Computed values

PET-OMAD-S (machine-learned potential) run on Ge4Sn in C2/m finished: cell volume per atom = 25 Å³ per atom
SCAN run on NaCl finished: cell volume per atom = 22 Å³ per atom [expt.: volume 22.19 Å³/atom (diffraction)]
PET-MAD-S 1.6 (machine-learned potential) run on MoRu in R-3m finished: cell volume per atom = 15 Å³ per atom
PET-OMat-S (machine-learned potential) run on VNbC in P2/m finished: cell volume per atom = 13 Å³ per atom
PET-OMat-S (machine-learned potential) run on Sr2FeNiO6 in Fm-3m finished: cell volume per atom = 12 Å³ per atom
GFN1-xTB (tight binding) run on WS3 in P6/mmm, at a pressure of 6 GPa finished: cell volume per atom = 26 Å³ per atom
r²SCAN+rVV10 run on NbSTe in R3m finished: cell volume per atom = 23 Å³ per atom
r2SCAN run on PbSrPt2O6 in P-6m2 finished: cell volume per atom = 14 Å³ per atom
PBE+D3(BJ) run on H4ScNF4 in I4/mcm finished: cell volume per atom = 10 Å³ per atom [expt.: H4ScNF4 (Pnma): volume 10.73 Å³/atom (93 K, diffraction)]
PBE+D3(BJ) run on AlB5N5P in P3m1, at a pressure of 8 GPa finished: cell volume per atom = 8 Å³ per atom
LAK run on PbIn in R-3m finished: cell volume per atom = 33 Å³ per atom
PBEsol run on W2CoAl5 in P4/mmm finished: cell volume per atom = 14 Å³ per atom
rigid-ion Morse (force field) run on SrCu2O2 in I41/amd (remark: doubtful: it relaxed to a cell whose proportions differ from the given one's by over 8%) finished: cell volume per atom = 14 Å³ per atom
PBE run on In2V2O3S3 in C2, spins alternating (100) planes finished: cell volume per atom = 17 Å³ per atom
PBE run on GeSb2Se2Te2 in I-4m2 finished: cell volume per atom = 30 Å³ per atom
GFN1-xTB (tight binding) run on Al2GaPAs2 in Imm2 finished: cell volume per atom = 22 Å³ per atom